When a neutral Li self-interstitial in lithium hydride [R-3m, no. 166] (54-atom simulation cell, -2.4% equibiaxial strain parallel to (111)) is calculated with PBE+D3(BJ), the calculated widest gap near the Fermi level is 3.053 eV and the calculated gap between filled and empty levels is 0.000 eV.
When a neutral Sb-on-Sn antisite in rock salt tin antimonide [Fm-3m, no. 225] (periodic cell with 32 atoms) is calculated with DFT-r2SCAN, the density of states within about 0.4 eV of the Fermi level is 0.427 states/eV per atom.
When Fe2Ni3 [C2/m] is calculated with MACE-MPA-0 (machine-learned potential) (remark: without LO-TO splitting), the highest zone-center phonon frequency is 249 cm-1.
When a neutral Pb vacancy defect (site 2 of 2) in Pb2La3Ca3 [R-3m, no. 166] (periodic cell with 32 atoms) is calculated with r2SCAN+SOC, the density of states within about 0.4 eV of the Fermi level is 0.861 states/eV per atom.
Measurements on Pt (Fm-3m) find a volume of 15.08 Å³/atom (diffraction). When platinum is calculated with MACE-MPA-0 (machine-learned potential), the volume is 15.7 Å³/atom.
When the (100) facet of Al4RuOs [C2/m, no. 12] (12.5 Å thick) is calculated with MS2, the work function is 3.03 eV.
We ran DFT-PBEsol on an atomically thin sheet of Sn3Se5S (remark: doubtful) and found that its ionization energy is 6.03 eV.
When the (0001) surface of beta-Ge3N4 [P63/m] (7.7 Å film) is calculated with PBE+D3 (remark: doubtful: it includes the strain energy of another functional's geometry), the surface energy is 2.14 J/m2.
We ran SevenNet-0 (machine-learned potential) on O-site F (next to 3 Mg and 3 Zn) in ZnMg3O4 [R-3m, no. 166] (substituted fraction x = 1/16) and found that its substitution energy is 1.12 eV.
When Mo-site vanadium (site 1 of 2) in Mo2WNbS8 [Pmm2, no. 25] (substituted fraction x = 1/4) is calculated with GFN1-xTB (tight binding) (remark: doubtful: it relaxed to a cell whose proportions differ from the given one's by over 8%), the density of states within about 0.4 eV of the Fermi level is 0.427 states/eV per atom.
We ran DFT-r2SCAN on the (100) facet of Sn2SSe [Pmn21, no. 31] (8.2 Å thick) (remark: doubtful: it includes the strain energy of another functional's geometry) and found that its surface energy is 0.37 J/m2.
When a neutral H interstitial in PbGeO3 [C2/m] (30-atom cell) is calculated with DFT-PBEsol, the largest shift of a host atom is 0.301 Å.